Crystal; Symmetry; Case; expt.; Theory; Remark; ω_max(Γ) [cm^-1]
Mg2SiO4; Fd-3m; at 7.5 GPa; Mg2SiO4 (Fd-3m) at ambient pressure: highest zone-centre phonon = 834 cm⁻¹ (Raman); GGA-PBEsol; without LO-TO splitting; 845
B2 rhodium aluminide; #221; at 6 GPa; -; DFT-LDA; without LO-TO splitting; 311
CaScSiH; #187; -; -; PET-MAD-S 1.6 (machine-learned potential); without LO-TO splitting; 998
In2PN; #115; -; -; PET-OMAD-S (machine-learned potential); without LO-TO splitting; 444
Ru5Ir; R32; -; -; r²SCAN; without LO-TO splitting; 255
gamma-titanium aluminide; #123; at 4 GPa; -; PET-OMat-S (machine-learned potential); without LO-TO splitting; 308
AlB2-type niobium diboride; #191; at 2 GPa; -; PET-OMAD-S (machine-learned potential); without LO-TO splitting; 772
In4P3Bi; #215; -; -; GGA-PBEsol; without LO-TO splitting; 287
rock-salt scandium phosphide; -; -; -; GGA-PBEsol; without LO-TO splitting; 323
In3BN4; #166; -; -; GGA-PBEsol; without LO-TO splitting; 662
rock-salt tantalum carbide; #225; at 2.5 GPa; -; PET-OMAD-S (machine-learned potential); without LO-TO splitting; 572
Al3BN2P2; #115; -; -; DFT-LDA; without LO-TO splitting; 734